Computed values

| Formula | Space group | Case | experiment | Theory | Result |
|---|---|---|---|---|---|
| CuNiSn4 | No. 166 | - | - | HSE06 | formation energy -0.06 eV per atom |
| TiIrRhAl6 | No. 99 | - | - | PET-OMat-S (machine-learned potential) | bulk modulus 105 GPa |
| K2PbSe2O8 | No. 166 | under biaxial strain of -2.4% in the (11-20) plane, other dimensions fixed | - | PBEsol | mean electronic relative permittivity 3.405; long-wavelength refractive index (mean over directions) 1.845 |
| thortveitite-type indium pyrosilicate | - | uniaxial strain ε = +2% along [001] | unstrained In2Si2O7 (C2/m): volume 11.89 Å³/atom (300 K, diffraction) | vdW-DF-cx | volume 12.3 Å³ per atom |
| Ti2PtPdCu2Al2 | No. 115 | - | - | PBEsol | phonon-limited resistivity at 300 K 88.1 μΩ cm |
| ScTiPt2 | P4/mmm | on the lattice of ScTiNi2 | - | HSE06 | calculated band gap 0.00 eV |
| In5Ga2P5As2 | No. 160 | -1.5% (0001) biaxial strain | - | PBEsol | volume 24.1 Å³ per atom |
| NaMg2InSe2S2 | No. 42 | - | - | HSE06 | formation energy -1.21 eV per atom |
| magnesium metagermanate ilmenite | - | -1.5% (10-10) biaxial strain | - | HSE06 | lowest optical phonon at the zone centre (negative if imaginary) 210.7 cm⁻¹ |
| ordered In0.5Ga0.5N | No. 156 | - | - | PBEsol | lowest optical phonon at the zone centre (negative if imaginary) 104.5 cm⁻¹; mean lattice thermal conductivity at 300 K 80.15 W/(m K); lattice thermal conductivity across the c axis at 300 K 86.70 W/(m K); lattice thermal conductivity along the c axis at 300 K 67.06 W/(m K); mean lattice thermal conductivity at 300 K with a single isotope of each element 83.92 W/(m K) |
| CsCdTlCl6 | P312 | -1.5% biaxial strain in the (0001) plane | - | r2SCAN | lowest optical phonon at the zone centre (negative if imaginary) 43.60 cm⁻¹; mean electronic relative permittivity 2.764; long-wavelength refractive index (mean over directions) 1.663 |
| Ag2As | No. 129 | - | - | LDA | calculated band gap 0.00 eV |